Calculated properties

AsIn4P3 in R3m by GGA-PBEsol (remark: doubtful) -> lattice thermal conductivity perpendicular to the c axis at 300 K 28.29 W m⁻¹ K⁻¹
RbSbTe2 in R-3m by GGA-PBEsol (remark: doubtful) -> direction-averaged hole mass mh (harmonic mean) 0.864 mₑ
Ga2Te5 in I4/m, +1.2% uniaxial strain along [001] by HSE -> calculated band gap Eg 1.62 eV; vs measured: Ga2Te5 (I4/m): smallest direct gap = 1.36 eV (film, optical absorption corrected for scattering)
SrAgO2 in P4/mmm by GGA-PBEsol -> elastic constant C13 29.08 GPa, elastic constant C33 138.2 GPa, elastic constant C44 27.48 GPa, direction-averaged Drude plasma frequency 4.527 eV, Drude plasma frequency for light polarized in the basal plane 5.519 eV, c-axis Drude plasma frequency 0.749 eV
CoNiAgIr in Pmm2 by MS-B86bl -> DOS within ~0.2 eV of EF 0.998 states/eV per atom, average vF 2.767 10⁵ m/s, spin polarization around the Fermi energy -37.63 %, largest on-site spin moment 1.993 μB
Sc2Se3 in Immm by GGA-PBEsol (remark: without LO-TO splitting) -> maximum zone-center phonon frequency (no LO-TO splitting) 277 cm^-1
MgHg2Zn3S6 in P3m1 by GW (G₀W₀@HSE06) -> calculated minimum direct energy gap 2.156 eV
Ga2SeTe in R-3m, +4.5% shear strain between [11-20] and [1-100] by GGA-PBEsol -> mean NN distance 2.742 angstrom, shortest bond length from Ga to its first coordination sphere 2.708 angstrom, d_max from Ga to its first coordination shell 2.897 angstrom
NbMo7 in P4/mmm by PET-OMat-S (machine-learned potential) -> elastic constant C44 84.72 GPa, Voigt-Reuss-Hill Poisson ratio ν_VRH 0.312, longitudinal sound speed in the polycrystalline material 6.165 km s⁻¹, polycrystalline shear wave velocity 3.225 km s⁻¹, elastic Debye temperature θD 425.6 K
Cu2GaSi in P4/mmm, on the lattice of Ni2GaSi by HSE -> calculated band gap Eg 0.00 eV
BiBr6CsMg in P312 by SevenNet-0 (machine-learned potential) -> formation enthalpy -1.39 eV per atom
Li5Pt in P-62m by RPA@r²SCAN -> formation enthalpy -0.25 eV per atom
InNTi3 in Cmmm by r²SCAN+D3(BJ) -> DOS within ~0.2 eV of EF 0.707 states/eV per atom
Ag3SbO4 in P-43n, +2% uniaxial strain along [110] by r²SCAN -> DOS within ~0.4 eV of EF 0.367 states/eV per atom, strain energy 0.289 meV per atom, stress along the uniaxial loading direction (positive for tension) 0.422 GPa
BaHP in R3m by PET-MAD-S 1.6 (machine-learned potential) -> elastic constant C44 29.17 GPa, Voigt-Reuss-Hill Poisson ratio ν_VRH 0.248, longitudinal sound speed in the polycrystalline material 4.115 km s⁻¹, polycrystalline shear wave velocity 2.380 km s⁻¹, elastic Debye temperature θD 270.9 K
Al3GaO4 in P1, +2.4% uniaxial strain along [001], other dimensions held by SCAN+rVV10 -> strain energy 4.862 meV per atom, stress along the uniaxial loading direction (positive for tension) 4.606 GPa
IrPTe in P213 by r²SCAN -> elastic constant C44 95.45 GPa, Voigt-Reuss-Hill Poisson ratio ν_VRH 0.224, longitudinal sound speed in the polycrystalline material 5.538 km s⁻¹, polycrystalline shear wave velocity 3.303 km s⁻¹, elastic Debye temperature θD 410.9 K
HfO3Sr in Cmcm by HSE -> formation enthalpy -3.35 eV per atom; vs measured: HfO3Sr (monoclinic): formation enthalpy = -1783.6 kJ/mol (298 K)
As3GaNi4 in P-6m2 by PET-OMat-S (machine-learned potential) -> formation enthalpy -0.29 eV per atom
K2NiO2S2Sr2 in I4/mmm, on the lattice of Sr2K2NiO2Se2 by r²SCAN -> DOS within ~0.2 eV of EF 0.156 states/eV per atom, spin polarization around the Fermi energy -75.57 %, largest on-site spin moment 1.660 μB
Cs2PtF4Cl2 in I4/mmm, +2% uniaxial strain along [001], other dimensions held by GGA-PBEsol -> strain energy 0.388 meV per atom, stress along the uniaxial loading direction (positive for tension) 0.270 GPa
NiS2 in Pnnm by RPA@r²SCAN -> formation enthalpy -0.38 eV per atom; vs measured: NiS2 (Pa-3): formation enthalpy = -131.4 kJ/mol (298 K)
SiGe9 in I-4m2, +1.6% uniaxial strain along [110], other dimensions held by r²SCAN0 -> calculated minimum direct energy gap 1.587 eV, strain energy 2.572 meV per atom, stress along the uniaxial loading direction (positive for tension) 2.297 GPa
AlGaLi2Se4 in I-42m by optPBE-vdW (remark: without LO-TO splitting) -> maximum zone-center phonon frequency (no LO-TO splitting) 388 cm^-1
MgHf2Zr in P4mm by WC -> average volume per atom 22.0 Å³/atom
Ag2Al3Y in P6/mmm by BLYP -> formation enthalpy -0.37 eV per atom
AgAsGa2Se2 in I-4m2 by vdW-DF-C09 (remark: without LO-TO splitting) -> maximum zone-center phonon frequency (no LO-TO splitting) 270 cm^-1
hexagonal Na3P in P63/mmc by PET-OMAD-S (machine-learned potential) -> shear modulus (VRH average) 14.62 GPa, modulus of elasticity (Hill average) 36.58 GPa, elastic constant C11 48.01 GPa, elastic constant C12 20.39 GPa, elastic constant C13 6.09 GPa, elastic constant C33 59.72 GPa
GaMgPd2 in P4/mmm by r²SCAN (remark: doubtful: it relaxed to a cell whose proportions differ from the given one's by over 8%) -> elastic Debye temperature θD 273.0 K
Ag2MgO4Si in I-42m by SevenNet-0 (machine-learned potential) (remark: without LO-TO splitting) -> maximum zone-center phonon frequency (no LO-TO splitting) 810 cm^-1
InGa3Sb4 in P-43m by GGA-PBEsol -> average volume per atom 30.1 Å³/atom
pyrite-type N2Si, +2.4% biaxial strain in the (001) plane by MACE-MPA-0 (machine-learned potential) -> average volume per atom 7.7 Å³/atom